Computed values

Task: estimate the DFT (r2SCAN) result for Ca₃MgO (space group Pm3̄m).
Answer: G 26 GPa and elastic modulus (E) 66 GPa

Q: What does DFT (r2SCAN) give for alpha-titanium?
A: The mean atomic volume is 17 Å^3/atom.
When it is measured, the volume is 17.66 Å³/atom (diffraction).